rev-vdW-DF2 predicts that Zr2S3Te in Pmn2_1 has a volume of 24.6 Å3/atom. rev-vdW-DF2 gives moncheite (platinum ditelluride) a volume of 25.0 Å3/atom. Measurements on it find a volume of 24.43 Å³/atom (diffraction). SevenNet-l3i5 (machine-learned potential) predicts that TiRu3Al6 in Amm2 (at 20 GPa) has a volume of 12.9 Å3/atom. PET-MAD-S 1.6 (machine-learned potential) predicts that Re2MoO9 in P4/mmm (+2.4% biaxial strain in the (001) plane) has a volume of 13.9 Å3/atom.